Relaxed structures from a DFT study of Pb on Si's site in HfSiO4 (I41/amd)

They can include metastable forms and reference structures, such as a clean host or a free molecule. Learned potentials proposed many of the starting structures, and made any amorphous part.

A periodic cell (Hf16O64PbSi15), relaxed in r2SCAN with forces of up to 0.22 eV/Å left:
96
Lattice="6.5812 -6.5812 5.9708 6.5812 6.5812 5.9708 -6.5812 -6.5812 5.9708" pbc="T T T"
O -1.204 -1.579 2.633
O 1.206 -1.584 2.633
Si 0.001 -1.631 3.725
Hf 3.34 1.648 3.794
O 3.286 -2.854 4.143
O 3.316 -0.424 4.146
O 0 -2.861 4.785
O 0 -0.417 4.809
Hf -0.001 -4.941 5.22
Si 3.296 -1.64 5.22
O -4.497 -4.929 5.599
O 4.5 -4.931 5.602
O -2.072 -4.945 5.656
O 2.074 -4.945 5.655
O 4.535 1.639 5.658
O 2.094 1.646 5.786
O 2.079 -1.638 6.289
O 4.51 -1.632 6.294
Hf 6.584 4.82 6.623
O 6.591 -6.326 6.711
Si -3.31 -4.934 6.713
Si 3.311 -4.934 6.713
Hf 0 -1.661 6.688
Hf 6.583 -1.65 6.661
O 6.584 -3.657 6.837
Si 3.344 1.641 6.775
O 0 -6.149 7.102
O 0 -3.731 7.098
O 6.581 0.406 7.147
O 6.581 2.821 7.15
O -3.379 -6.146 7.798
O 3.382 -6.143 7.8
O -3.325 -3.725 7.797
O 3.327 -3.727 7.798
O 3.363 0.419 7.837
O 3.372 2.865 7.838
Hf -3.299 -8.223 8.205
Hf 3.299 -8.224 8.207
Pb 6.574 -5.113 8.214
Si -0.002 -4.939 8.183
Hf 3.299 -1.658 8.206
Si 6.582 1.609 8.23
O -1.224 -8.165 8.582
O 1.225 -8.164 8.582
O -1.224 -1.738 8.563
O 1.225 -1.738 8.562
O 5.369 -1.709 8.621
O 7.794 -1.707 8.621
O -1.21 -4.949 9.264
O 1.206 -4.949 9.263
O 5.372 1.631 9.312
O 7.791 1.631 9.313
Si 0.001 -8.186 9.643
O 7.913 -4.852 9.627
O 5.241 -4.847 9.636
Si 0.001 -1.71 9.623
Si 6.582 -1.669 9.702
Hf 3.307 1.642 9.723
Hf 9.856 1.642 9.719
Hf 3.23 -4.932 9.774
O 3.299 -9.434 10.112
O 3.266 -7.003 10.117
O 3.257 -2.866 10.12
O 9.905 -2.865 10.12
O 3.286 -0.438 10.116
O 9.879 -0.439 10.117
O 0 -0.447 10.586
O 0 -9.428 10.65
O -0.001 -2.906 10.742
O -0.001 -6.998 10.757
O 6.583 -2.836 10.837
O 6.582 -0.427 10.758
Hf 0.004 -11.512 11.056
Si 3.286 -8.22 11.19
Hf 0.001 -4.968 11.191
Si 3.283 -1.652 11.191
Si 9.881 -1.652 11.192
Hf 6.583 -4.911 11.325
O 2.045 -4.942 11.632
O 4.489 -4.936 11.761
O 2.072 -8.214 12.263
O 4.505 -8.218 12.259
O 2.068 -1.692 12.26
O 11.097 -1.69 12.261
O 4.495 -1.638 12.273
O 8.67 -1.637 12.274
Si 3.237 -4.94 12.748
Hf 6.581 -1.628 12.666
O 6.583 -6.174 13.13
O 6.583 -3.7 13.138
O 3.218 -6.164 13.809
O 3.21 -3.715 13.81
Hf 3.282 -8.24 14.173
Si 6.582 -4.941 14.176
O 5.344 -4.927 15.218
O 7.82 -4.927 15.217

A periodic cell (Hf16O64PbSi15, charge +2), relaxed in r2SCAN with forces of up to 0.30 eV/Å left:
96
Lattice="6.5812 -6.5812 5.9708 6.5812 6.5812 5.9708 -6.5812 -6.5812 5.9708" pbc="T T T"
O -1.249 -1.746 2.704
O 1.188 -1.591 2.677
O 1.447 1.31 3.635
Si -0.023 -1.66 3.769
Hf 3.488 1.581 3.872
O 3.262 -2.883 4.124
O 3.337 -0.463 4.162
O 0.005 -2.896 4.823
O -0.039 -0.49 4.902
Hf 0.004 -4.936 5.224
Si 3.256 -1.678 5.222
O 4.445 -4.991 5.538
O -2.176 -4.926 5.615
O 2.042 -4.932 5.623
O 4.612 1.636 5.694
O 2.166 1.638 5.764
O -4.764 -4.99 5.989
O 2.056 -1.682 6.325
O 4.473 -1.588 6.28
Hf 6.514 -1.454 6.571
Si 3.279 -4.961 6.677
Si -3.313 -5.004 6.753
O 6.187 -3.489 6.81
Hf -0.009 -1.659 6.757
Si 3.398 1.635 6.782
Hf 6.531 4.959 6.816
O -0.012 -6.131 7.108
O -0.005 -3.711 7.126
O 6.654 0.51 7.113
O 6.614 2.92 7.147
O 6.051 -6.033 7.621
O 3.208 -6.183 7.746
O -3.176 -6.183 7.84
O -3.43 -3.762 7.846
O 3.348 -3.747 7.764
O 3.361 0.421 7.848
O 3.378 2.854 7.842
Hf -3.297 -8.248 8.2
Hf 3.276 -8.237 8.208
Si 0.055 -4.921 8.194
Pb 7.326 -4.232 8.163
Hf 3.271 -1.659 8.216
Si 6.607 1.696 8.216
O -1.223 -8.166 8.56
O 1.211 -8.141 8.56
O 7.754 -1.829 8.577
O 5.337 -1.537 8.584
O -1.215 -1.587 8.673
O 1.203 -1.581 8.675
O 5.462 -5.423 8.901
O -1.129 -4.874 9.302
O 1.281 -4.91 9.261
O 5.394 1.637 9.297
O 7.812 1.647 9.289
Si -0.005 -8.121 9.621
Hf 3.328 -4.989 9.606
Si 6.518 -1.675 9.673
Hf 3.337 1.631 9.67
Hf 9.857 1.635 9.655
Si -0.001 -1.55 9.774
O 3.206 -9.491 10.15
O 3.288 -7.046 10.102
O 3.304 -2.873 10.08
O 9.906 -2.894 10.118
O 9.809 -0.46 10.081
O 3.232 -0.412 10.159
O 6.522 -3.053 10.546
O 0.004 -9.353 10.642
O -0.006 -6.913 10.718
O 0.009 -2.79 10.823
O 6.6 -0.504 10.782
O -0.036 -0.349 10.914
Hf -0.122 -11.385 11.081
Si 3.263 -8.255 11.2
Hf 0.114 -4.831 11.186
Si 3.262 -1.669 11.192
Si 9.855 -1.67 11.187
Hf 6.704 -5.04 11.286
O 4.585 -4.97 11.483
O 2.148 -4.926 11.563
O 4.513 -1.693 12.23
O 8.622 -1.721 12.238
O 4.478 -8.289 12.302
O 2.04 -8.214 12.275
O 2.058 -1.631 12.306
O 11.061 -1.639 12.288
Si 3.383 -4.94 12.616
Hf 6.568 -1.623 12.685
O 6.629 -6.143 13.137
O 6.631 -3.706 13.072
O 3.342 -6.155 13.715
O 3.351 -3.734 13.714
Hf 3.329 -8.193 14.179
Si 6.633 -4.898 14.178
O 5.378 -4.896 15.211
O 7.819 -4.904 15.298

A periodic cell (Hf16O64PbSi15, charge +4), relaxed in r2SCAN with forces of up to 0.22 eV/Å left:
96
Lattice="6.5812 -6.5812 5.9708 6.5812 6.5812 5.9708 -6.5812 -6.5812 5.9708" pbc="T T T"
O 1.215 -1.606 2.605
O -1.188 -1.494 2.651
O 1.398 1.308 3.575
Si 0.066 -1.626 3.749
Hf 3.463 1.545 3.888
O 3.28 -2.905 4.123
O 3.311 -0.486 4.157
O -0.018 -2.889 4.741
O 0.012 -0.458 4.868
Hf 0.016 -4.939 5.205
Si 3.246 -1.704 5.215
O 4.485 -5.046 5.596
O -2.175 -4.929 5.574
O 2.058 -4.915 5.616
O 4.596 1.607 5.684
O 2.153 1.65 5.74
O -4.783 -5.014 6.045
O 2.042 -1.7 6.309
O 4.462 -1.619 6.274
Hf 6.481 -1.502 6.559
Si -3.284 -5.043 6.725
Si 3.273 -4.961 6.697
Hf 6.613 4.808 6.697
Hf 0 -1.639 6.75
Si 3.379 1.642 6.769
O 6.15 -3.617 6.867
O -0.024 -6.122 7.095
O -0.033 -3.698 7.096
O 6.657 0.461 7.089
O 6.585 2.865 7.147
O -3.151 -6.196 7.83
O 3.161 -6.162 7.787
O -3.364 -3.758 7.802
O 3.346 -3.749 7.789
O 3.339 0.423 7.828
O 3.411 2.87 7.819
Pb 7.599 -3.978 8.134
Hf -3.265 -8.265 8.188
Hf 3.231 -8.219 8.188
O 5.694 -6.082 8.201
Si -0.003 -4.906 8.169
Hf 3.273 -1.657 8.204
Si 6.62 1.627 8.209
O -1.216 -8.189 8.556
O 1.209 -8.156 8.567
O 7.772 -1.783 8.585
O 5.348 -1.53 8.562
O -1.191 -1.58 8.665
O 1.215 -1.593 8.658
O 5.352 -5.375 9.215
O -1.173 -4.879 9.288
O 1.201 -4.896 9.265
O 5.408 1.597 9.283
O 7.824 1.612 9.277
Si -0.011 -8.149 9.622
Hf 3.363 1.636 9.631
Hf 3.184 -4.939 9.674
Si 6.505 -1.648 9.674
Hf 9.865 1.628 9.668
Si 0.022 -1.554 9.758
O 3.277 -9.454 10.103
O 3.274 -7.018 10.113
O 3.304 -2.859 10.072
O 9.895 -2.899 10.101
O 9.844 -0.459 10.082
O 3.252 -0.403 10.14
O 6.53 -3.049 10.5
O -0.01 -9.365 10.67
O -0.025 -6.941 10.714
O 0.024 -2.821 10.797
O 6.609 -0.494 10.788
O 0.002 -0.378 10.921
Hf -0.095 -11.393 11.043
Si 3.273 -8.246 11.197
Hf 0.058 -4.894 11.166
Si 3.298 -1.654 11.174
Si 9.882 -1.677 11.18
Hf 6.686 -4.993 11.29
O 4.558 -4.943 11.516
O 2.104 -4.911 11.58
O 4.537 -1.688 12.22
O 8.649 -1.705 12.244
O 2.041 -8.275 12.267
O 4.497 -8.244 12.29
O 2.087 -1.659 12.272
O 11.097 -1.631 12.282
Si 3.362 -4.929 12.63
Hf 6.579 -1.608 12.685
O 6.632 -6.134 13.128
O 6.637 -3.693 13.063
O 3.321 -6.15 13.718
O 3.328 -3.735 13.729
Hf 3.385 -8.148 14.178
Si 6.64 -4.889 14.168
O 5.386 -4.901 15.208
O 7.83 -4.884 15.292

A periodic cell (Hf16O64PbSi15, charge -2), relaxed in r2SCAN with forces of up to 0.33 eV/Å left:
96
Lattice="6.5812 -6.5812 5.9708 6.5812 6.5812 5.9708 -6.5812 -6.5812 5.9708" pbc="T T T"
O 0.016 -0.042 0.085
O -1.215 -1.725 2.683
O 1.217 -1.717 2.684
Si 0 -1.68 3.762
Hf 3.251 1.672 3.821
O 3.272 -2.846 4.161
O 3.311 -0.424 4.151
O 0.002 -2.891 4.828
O -0.002 -0.438 4.799
Hf 0 -4.972 5.244
Si 3.302 -1.632 5.233
O -4.486 -4.897 5.597
O 4.49 -4.905 5.599
O -2.073 -4.967 5.676
O 2.075 -4.969 5.674
O 4.543 1.631 5.674
O 2.111 1.613 5.794
O 2.079 -1.622 6.287
O 4.509 -1.642 6.316
Si -3.32 -4.932 6.728
Si 3.321 -4.932 6.728
Hf 6.583 -1.802 6.727
Hf 0 -1.674 6.687
Si 3.354 1.63 6.79
Hf 6.585 4.771 6.774
O 6.582 -3.781 6.929
O 0.001 -3.758 7.083
O 6.582 2.715 7.11
O 0.001 -6.169 7.152
O 6.581 0.312 7.174
O -3.404 -6.151 7.806
O 3.404 -6.148 7.811
O -3.298 -3.716 7.796
O 3.298 -3.716 7.794
O 3.404 2.864 7.836
O 3.345 0.412 7.863
Hf -3.288 -8.237 8.221
Hf 3.289 -8.235 8.224
Pb 6.57 -5.556 8.201
Si 0 -4.925 8.208
Hf 3.292 -1.675 8.224
Si 6.582 1.528 8.229
O -1.236 -1.831 8.522
O 1.236 -1.826 8.522
O -1.222 -8.182 8.613
O 1.223 -8.182 8.613
O 5.358 -1.713 8.666
O 7.805 -1.713 8.665
O -1.209 -4.893 9.291
O 1.208 -4.892 9.29
O 5.372 1.611 9.318
O 7.79 1.611 9.319
Si -0.001 -1.551 9.546
O 5.239 -4.655 9.615
O 7.919 -4.674 9.608
Si 0 -8.154 9.681
Si 6.582 -1.68 9.729
Hf 3.286 1.661 9.732
Hf 9.877 1.66 9.728
Hf 3.326 -4.907 9.798
O 3.311 -9.427 10.13
O 3.274 -7.004 10.122
O 3.227 -2.843 10.146
O 9.933 -2.844 10.148
O 9.938 -0.43 10.148
O 3.225 -0.428 10.15
O 0 -9.349 10.744
O 0 -6.94 10.745
O -0.001 -2.62 10.788
O 6.582 -0.427 10.776
O 6.588 -2.8 10.898
Hf 0.003 -11.458 11.042
Si 3.28 -8.213 11.203
Hf 0.002 -4.952 11.172
Si 3.266 -1.644 11.227
Si 9.898 -1.644 11.227
Hf 6.58 -4.864 11.268
O 2.038 -4.95 11.646
O 4.47 -4.971 11.769
O 2.073 -8.223 12.284
O 4.503 -8.206 12.258
O 2.095 -1.73 12.337
O 11.073 -1.722 12.336
O 4.501 -1.623 12.288
O 8.666 -1.622 12.291
Hf 6.582 -1.685 12.706
Si 3.226 -4.952 12.763
O 6.582 -6.187 13.089
O 6.583 -3.758 13.121
O 3.234 -6.172 13.834
O 3.177 -3.718 13.809
Hf 3.288 -8.257 14.191
Si 6.58 -5.031 14.241
O 5.286 -4.642 15.179
O 7.876 -4.647 15.179
O 6.575 -6.546 15.68

A periodic cell (Hf16O64PbSi15, charge -1, atomic moments summing to 0.9 μB), relaxed in r2SCAN with forces of up to 0.29 eV/Å left:
96
Lattice="6.5812 -6.5812 5.9708 6.5812 6.5812 5.9708 -6.5812 -6.5812 5.9708" pbc="T T T"
O -1.203 -1.656 2.667
O 1.205 -1.655 2.668
Si 0.001 -1.653 3.766
Hf 3.289 1.665 3.808
O 3.27 -2.847 4.147
O 3.312 -0.422 4.146
O 0.001 -2.874 4.817
O -0.001 -0.414 4.808
Hf -0.001 -4.954 5.237
Si 3.296 -1.635 5.226
O -4.489 -4.906 5.589
O 4.49 -4.908 5.589
O -2.074 -4.959 5.668
O 2.075 -4.961 5.666
O 4.539 1.632 5.665
O 2.099 1.636 5.784
O 2.074 -1.62 6.286
O 4.507 -1.648 6.303
O 6.587 -6.514 6.373
Si -3.319 -4.929 6.719
Si 3.319 -4.929 6.718
Hf 6.583 -1.772 6.701
Hf 0 -1.658 6.71
Si 3.346 1.636 6.78
Hf 6.584 4.722 6.773
O 6.582 -3.761 6.919
O 0 -6.151 7.134
O 0 -3.743 7.085
O 6.582 2.716 7.147
O 6.581 0.321 7.16
O -3.405 -6.148 7.8
O 3.407 -6.147 7.802
O -3.302 -3.72 7.795
O 3.301 -3.72 7.795
O 3.346 0.415 7.847
O 3.397 2.866 7.833
Hf -3.286 -8.23 8.212
Hf 3.286 -8.23 8.215
Pb 6.577 -5.439 8.198
Si -0.001 -4.92 8.2
Hf 3.291 -1.669 8.216
Si 6.582 1.514 8.242
O -1.23 -1.817 8.541
O 1.23 -1.816 8.54
O -1.222 -8.177 8.597
O 1.223 -8.176 8.597
O 5.359 -1.705 8.646
O 7.805 -1.704 8.646
O -1.208 -4.911 9.283
O 1.207 -4.91 9.282
O 5.37 1.598 9.32
O 7.793 1.598 9.322
O 5.246 -4.711 9.599
O 7.914 -4.722 9.596
Si 0 -1.631 9.592
Si 0 -8.167 9.664
Si 6.582 -1.673 9.709
Hf 3.29 1.649 9.723
Hf 9.872 1.649 9.72
Hf 3.288 -4.915 9.784
O 3.313 -9.428 10.117
O 3.272 -7.002 10.117
O 3.241 -2.853 10.137
O 9.921 -2.854 10.137
O 3.241 -0.433 10.135
O 9.924 -0.434 10.135
O 0 -0.143 10.084
O 0 -9.38 10.712
O -0.001 -6.968 10.749
O 0 -2.741 10.803
O 6.582 -0.425 10.769
O 6.585 -2.803 10.867
Hf 0.002 -11.477 11.041
Si 3.286 -8.216 11.196
Hf 0.001 -4.966 11.184
Si 3.262 -1.647 11.212
Si 9.902 -1.647 11.213
Hf 6.581 -4.867 11.272
O 2.042 -4.949 11.638
O 4.482 -4.947 11.758
O 2.075 -8.229 12.273
O 4.508 -8.202 12.257
O 2.07 -1.722 12.306
O 11.095 -1.72 12.306
O 4.489 -1.619 12.282
O 8.676 -1.618 12.283
Hf 6.581 -1.634 12.673
Si 3.235 -4.946 12.752
O 6.582 -6.166 13.142
O 6.582 -3.696 13.093
O 3.234 -6.167 13.819
O 3.185 -3.714 13.805
Hf 3.29 -8.25 14.184
Si 6.581 -4.919 14.177
O 5.315 -4.739 15.176
O 7.848 -4.739 15.175

A periodic cell (Hf16O64PbSi15, charge +1, atomic moments summing to 0.9 μB), relaxed in r2SCAN with forces of up to 0.57 eV/Å left:
96
Lattice="6.5812 -6.5812 5.9708 6.5812 6.5812 5.9708 -6.5812 -6.5812 5.9708" pbc="T T T"
O 0.785 0.179 1.388
O -1.184 -1.613 2.629
O 1.255 -1.771 2.714
Si 0.007 -1.645 3.738
Hf 3.266 1.65 3.784
O 3.331 -2.859 4.162
O 3.31 -0.427 4.153
O -0.054 -2.851 4.829
O 0.017 -0.442 4.82
Si 3.308 -1.637 5.231
Hf -0.025 -4.89 5.275
O -2.136 -4.913 5.639
O 4.514 -4.875 5.596
O -4.611 -4.904 5.668
O 2.07 -4.902 5.651
O 2.092 1.646 5.707
O 4.53 1.659 5.661
O 2.092 -1.651 6.308
O 4.534 -1.611 6.31
Si -3.347 -4.929 6.726
Si 3.301 -4.915 6.71
Hf -0.002 -1.634 6.695
Hf 6.582 -1.406 6.676
Si 3.317 1.659 6.747
Hf 6.573 4.867 6.704
O 6.085 -6.086 6.929
O -0.02 -3.707 7.131
O 6.579 0.516 7.133
O 6.565 2.886 7.127
O -0.014 -6.138 7.154
O -3.282 -6.151 7.795
O 3.307 -6.139 7.778
O -3.382 -3.703 7.795
O 3.38 -3.697 7.784
O 3.325 0.441 7.829
O 3.321 2.875 7.826
Pb 6.577 -4.022 8.034
Hf -3.277 -8.227 8.223
Hf 3.297 -8.206 8.211
Si -0.006 -4.916 8.22
Hf 3.27 -1.629 8.22
Si 6.569 1.715 8.24
O -1.205 -8.246 8.638
O 1.223 -8.24 8.644
O 1.218 -1.659 8.599
O -1.216 -1.633 8.617
O 5.377 -1.574 8.627
O 7.784 -1.563 8.622
O -1.219 -4.895 9.296
O 1.219 -4.896 9.281
O 5.355 1.679 9.306
O 7.778 1.691 9.31
O 5.31 -4.905 9.444
O 7.851 -4.892 9.454
Si 0.007 -8.232 9.714
Hf 3.316 -4.93 9.745
Si 0.01 -1.648 9.672
Si 6.582 -1.527 9.732
Hf 3.301 1.663 9.704
Hf 9.827 1.668 9.7
O 3.286 -9.436 10.129
O 3.282 -7.01 10.117
O 3.298 -2.836 10.103
O 9.869 -2.834 10.109
O 3.259 -0.407 10.144
O 9.879 -0.403 10.137
O 6.587 -2.792 10.743
O 0.047 -0.422 10.732
O -0.009 -9.426 10.843
O 0.003 -6.98 10.769
O -0.002 -2.844 10.769
O 6.576 -0.346 10.811
Hf -0.046 -11.532 10.943
Si 3.279 -8.218 11.202
Hf -0.002 -4.88 11.151
Hf 6.584 -4.944 11.159
Si 3.295 -1.643 11.205
Si 9.865 -1.635 11.201
O 2.049 -4.918 11.627
O 4.489 -4.947 11.672
O 2.044 -8.206 12.269
O 4.482 -8.212 12.295
O 2.085 -1.717 12.282
O 11.085 -1.679 12.267
O 4.518 -1.634 12.277
O 8.652 -1.625 12.284
Si 3.263 -4.931 12.712
Hf 6.583 -1.626 12.697
O 6.587 -6.165 13.078
O 6.579 -3.691 13.054
O 3.232 -6.147 13.793
O 3.276 -3.721 13.798
Si 6.583 -4.919 14.087
Hf 3.31 -8.212 14.197
O 5.366 -4.926 15.183
O 7.783 -4.905 15.196

A periodic cell (Hf16O64PbSi15, charge +3, atomic moments summing to 0.8 μB), relaxed in r2SCAN with forces of up to 0.32 eV/Å left:
96
Lattice="6.5812 -6.5812 5.9708 6.5812 6.5812 5.9708 -6.5812 -6.5812 5.9708" pbc="T T T"
O -1.215 -1.678 2.636
O 1.189 -1.571 2.621
O 1.421 1.357 3.605
Si -0.007 -1.643 3.735
Hf 3.47 1.557 3.885
O 3.268 -2.897 4.123
O 3.316 -0.479 4.156
O 0.01 -2.885 4.781
O -0.037 -0.466 4.858
Hf 0.021 -4.93 5.217
Si 3.244 -1.694 5.216
O 4.483 -5.029 5.573
O -2.174 -4.936 5.582
O 2.065 -4.929 5.628
O 2.154 1.632 5.748
O 4.599 1.611 5.688
O -4.785 -5.016 6.051
O 2.049 -1.687 6.317
O 4.464 -1.611 6.271
Hf 6.487 -1.491 6.55
Si -3.281 -5.037 6.733
Si 3.292 -4.965 6.698
Hf -0.003 -1.649 6.73
Hf 6.572 4.812 6.746
O 6.183 -3.556 6.818
Si 3.38 1.631 6.772
O -0.021 -6.129 7.093
O -0.025 -3.705 7.108
O 6.654 0.455 7.105
O 6.622 2.847 7.123
O -3.159 -6.192 7.837
O 3.216 -6.17 7.787
O -3.371 -3.762 7.811
O 3.348 -3.749 7.782
O 3.357 0.414 7.834
O 3.391 2.855 7.824
O 5.819 -5.766 8.064
Pb 7.552 -4.06 8.101
Hf -3.284 -8.257 8.189
Hf 3.278 -8.227 8.194
Si 0.013 -4.919 8.174
Hf 3.27 -1.669 8.213
Si 6.622 1.633 8.21
O -1.218 -8.186 8.546
O 1.217 -8.148 8.549
O 7.767 -1.828 8.591
O 5.345 -1.557 8.579
O -1.2 -1.581 8.665
O 1.211 -1.588 8.663
O 5.374 -5.238 9.218
O -1.162 -4.887 9.29
O 1.222 -4.912 9.261
O 5.408 1.623 9.28
O 7.823 1.625 9.283
Si -0.001 -8.141 9.601
Hf 3.364 1.63 9.639
Hf 3.225 -4.964 9.67
Si 6.513 -1.655 9.683
Hf 9.859 1.627 9.673
Si 0.014 -1.558 9.763
O 3.234 -9.489 10.129
O 3.278 -7.044 10.115
O 3.29 -2.867 10.082
O 9.908 -2.9 10.106
O 9.831 -0.461 10.076
O 3.24 -0.406 10.149
O 0.005 -9.366 10.637
O 6.539 -2.988 10.611
O -0.021 -6.941 10.706
O 0.013 -2.823 10.799
O 6.61 -0.468 10.767
O -0.012 -0.375 10.923
Hf -0.099 -11.392 11.034
Si 3.262 -8.264 11.198
Hf 0.074 -4.886 11.164
Si 3.278 -1.659 11.183
Si 9.872 -1.675 11.178
Hf 6.674 -4.999 11.266
O 4.553 -4.948 11.528
O 2.112 -4.932 11.578
O 4.519 -1.683 12.227
O 8.649 -1.703 12.241
O 2.035 -8.262 12.274
O 4.483 -8.27 12.295
O 2.07 -1.661 12.286
O 11.091 -1.634 12.267
Si 3.355 -4.936 12.637
Hf 6.582 -1.628 12.655
O 6.626 -6.145 13.113
O 6.637 -3.706 13.074
O 3.318 -6.156 13.724
O 3.321 -3.738 13.734
Hf 3.369 -8.17 14.18
Si 6.639 -4.909 14.159
O 5.384 -4.911 15.2
O 7.825 -4.913 15.287

A periodic cell (Hf16O64PbSi15), relaxed in r2SCAN with forces of up to 0.32 eV/Å left:
96
Lattice="6.5812 -6.5812 5.9708 6.5812 6.5812 5.9708 -6.5812 -6.5812 5.9708" pbc="T T T"
O -1.209 -1.623 2.645
O 1.215 -1.556 2.654
Si -0.004 -1.627 3.73
Hf 3.428 1.634 3.826
O 3.286 -2.855 4.141
O 3.354 -0.431 4.149
O 0.01 -2.869 4.786
O -0.027 -0.456 4.86
Hf 0.005 -4.935 5.22
Si 3.297 -1.641 5.221
O 4.464 -4.966 5.555
O -4.54 -4.923 5.66
O -2.083 -4.929 5.654
O 2.066 -4.938 5.656
O 4.561 1.645 5.673
O 2.099 1.65 5.818
O 2.081 -1.642 6.294
O 4.507 -1.591 6.293
Hf 6.572 -1.561 6.629
Si -3.305 -4.943 6.72
Si 3.314 -4.941 6.706
Hf 0 -1.666 6.694
Hf 6.582 4.929 6.66
O 6.495 -6.226 6.84
O 6.368 -3.575 6.76
Si 3.359 1.646 6.787
O 0.012 -6.146 7.102
O 0.012 -3.729 7.103
O 6.602 0.453 7.146
O 6.602 2.873 7.146
O -3.323 -6.152 7.804
O 3.346 -6.148 7.792
O -3.384 -3.741 7.82
O 3.361 -3.723 7.781
O 3.381 2.869 7.848
O 3.376 0.425 7.851
Hf -3.29 -8.224 8.204
Hf 3.31 -8.214 8.21
Si 0.051 -4.937 8.186
Pb 6.847 -4.792 8.184
Hf 3.303 -1.654 8.208
Si 6.584 1.665 8.226
O -1.216 -8.154 8.571
O 1.233 -8.149 8.57
O 7.779 -1.768 8.6
O -1.224 -1.72 8.586
O 1.226 -1.706 8.579
O 5.365 -1.654 8.617
O -1.162 -4.929 9.268
O 1.258 -4.93 9.263
O 5.374 1.649 9.309
O 7.793 1.649 9.309
O 5.338 -4.945 9.538
Si 0.01 -8.172 9.631
Si 0.005 -1.691 9.644
O 7.991 -5.062 9.706
Hf 3.334 -4.938 9.738
Si 6.574 -1.665 9.696
Hf 3.303 1.648 9.725
Hf 9.85 1.641 9.71
O 3.276 -9.442 10.123
O 3.29 -7.008 10.122
O 3.285 -2.863 10.112
O 9.91 -2.877 10.124
O 9.848 -0.454 10.098
O 3.274 -0.426 10.13
O 0.014 -9.422 10.619
O 0 -0.446 10.647
O 0.008 -6.974 10.746
O 0.01 -2.879 10.759
O 6.592 -2.867 10.794
O 6.6 -0.432 10.756
Hf -0.048 -11.527 11.065
Si 3.284 -8.225 11.193
Hf 0.054 -4.916 11.191
Si 3.287 -1.651 11.192
Si 9.878 -1.657 11.191
Hf 6.571 -4.957 11.313
O 2.074 -4.933 11.62
O 4.499 -4.942 11.717
O 4.491 -8.25 12.28
O 2.062 -8.208 12.262
O 2.074 -1.664 12.27
O 8.667 -1.655 12.267
O 11.094 -1.669 12.26
O 4.507 -1.648 12.262
Si 3.259 -4.939 12.732
Hf 6.588 -1.634 12.662
O 6.575 -6.176 13.136
O 6.579 -3.702 13.13
O 3.229 -6.166 13.792
O 3.241 -3.716 13.796
Hf 3.289 -8.234 14.172
Si 6.588 -4.936 14.175
O 5.346 -4.942 15.214
O 7.817 -4.94 15.229

A periodic cell (Hf16O64PbSi15, charge -1, atomic moments summing to 0.8 μB), relaxed in r2SCAN with forces of up to 0.19 eV/Å left:
96
Lattice="6.5812 -6.5812 5.9708 6.5812 6.5812 5.9708 -6.5812 -6.5812 5.9708" pbc="T T T"
O -1.196 -1.616 2.643
O 1.239 -1.609 2.696
Si -0.003 -1.642 3.742
O 1.422 1.109 3.762
Hf 3.375 1.598 3.852
O 3.432 -0.475 4.134
O 3.312 -2.893 4.176
O 0.002 -2.898 4.788
O -0.122 -0.518 4.91
Hf 0.001 -4.948 5.223
Si 3.297 -1.654 5.225
O 4.434 -5.07 5.54
O -2.078 -4.934 5.65
O 2.051 -4.951 5.664
O -4.521 -4.883 5.661
O 4.555 1.637 5.681
O 2.111 1.729 5.819
O 2.059 -1.64 6.275
O 4.475 -1.523 6.318
Hf 6.549 -1.573 6.602
Si -3.29 -4.955 6.729
Si 3.309 -4.954 6.708
O 6.067 -3.528 6.688
Hf -0.014 -1.681 6.71
Hf 6.593 5.021 6.693
Si 3.361 1.664 6.798
O 6.575 -6.166 6.916
O 0.004 -6.159 7.111
O 0 -3.741 7.119
O 6.586 0.46 7.133
O 6.603 2.89 7.15
O -3.275 -6.182 7.782
O 3.337 -6.146 7.809
O -3.327 -3.76 7.845
O 3.342 -3.712 7.755
O 3.338 0.438 7.856
O 3.4 2.883 7.86
Hf -3.28 -8.231 8.216
Hf 3.326 -8.206 8.213
Si 0.04 -4.953 8.205
Pb 7.004 -4.53 8.212
Hf 3.299 -1.647 8.208
Si 6.58 1.672 8.216
O -1.194 -8.19 8.563
O 1.252 -8.126 8.561
O -1.225 -1.705 8.609
O 1.222 -1.695 8.589
O 7.775 -1.698 8.579
O 5.351 -1.646 8.637
O -1.169 -4.949 9.292
O 1.258 -4.932 9.271
O 5.371 1.637 9.306
O 7.791 1.632 9.303
O 5.367 -4.954 9.507
Si 0.032 -8.173 9.622
Hf 3.391 -4.941 9.733
Si 0.008 -1.682 9.665
Si 6.578 -1.659 9.691
Hf 9.85 1.617 9.709
Hf 3.293 1.651 9.731
O 3.295 -9.437 10.118
O 3.299 -7.013 10.141
O 3.284 -2.864 10.107
O 9.871 -2.894 10.127
O 9.835 -0.477 10.085
O 3.272 -0.426 10.143
O 0.093 -9.426 10.595
O 0.006 -6.981 10.742
O 0.003 -0.442 10.68
O 0.015 -2.87 10.768
O 6.649 -2.889 10.761
O 6.596 -0.447 10.77
Hf -0.064 -11.522 11.125
Si 3.283 -8.236 11.202
Hf 0.054 -4.899 11.199
Si 3.292 -1.659 11.196
Si 9.878 -1.667 11.19
Hf 6.59 -5.017 11.267
O 2.083 -4.934 11.623
O 4.511 -4.948 11.716
O 4.474 -8.282 12.308
O 2.054 -8.244 12.264
O 2.088 -1.667 12.285
O 4.524 -1.68 12.25
O 8.677 -1.653 12.274
O 11.1 -1.654 12.253
Si 3.269 -4.943 12.729
Hf 6.601 -1.657 12.661
O 6.588 -6.181 13.138
O 6.588 -3.711 13.125
O 3.242 -6.177 13.784
O 3.257 -3.728 13.804
Hf 3.285 -8.247 14.18
Si 6.594 -4.938 14.181
O 5.35 -4.95 15.224
O 7.82 -4.948 15.239
